Simulation summary

Compound; Symmetry; Case; Functional; Calculated band gap Eg [eV]; experiment
LaPtIn; P-62m; -; r2SCAN+SOC; 0.00; band gap 0 eV (a metal, no gap)
Ti2SiGeO8; Immm; +0.5% biaxial strain in the (001) plane; r2SCAN; 1.61; -
ZrZn2In; P4/mmm; -; rSCAN; 0.00; -
Al4P2BiSb; Pmm2; -2.4% uniaxial strain along [010]; PBE0; 1.29; -
SnGeSi2O8; C2; +2.4% biaxial strain in the (100) plane, other dimensions held; PBE; 3.31; -
Sn2Zn2SSe3; Pm; at 2 GPa; PBE0@PBE; 1.51; -
cubic SrCl2; -; +1.5% shear strain between [110] and [001]; HSE06@PBE; 6.47; unstrained SrCl2 (Fm-3m): band gap 7.5 eV (Cl K and L2)
PdPtGe; Pm; +1.6% biaxial strain in the (010) plane; PBE; 0.00; -
PtNi3GeSi3; Pm; +2% biaxial strain in the (010) plane; PBE; 0.00; -
Hf3SnO8; P-43m; -; B3LYP; 6.02; -
TiO2; Pnma; -1.5% biaxial strain in the (001) plane; LDA; 2.96; unstrained TiO2 (phase not stated): band gap 3.2 eV
Ni4AgCuSn2; R-3m; +1.6% uniaxial strain along [1-100]; PBE; 0.00; -
AlBSb2; R3m; -; PBEsol; 0.00; -
Sc2AlN3; P-3m1; -; WC; 0.36; -
CoTe; P6_3/mmc; at 2 GPa; LAK; 0.00; -
HAuO2; Pmn2_1; -; HSE06@PBE; 2.99; -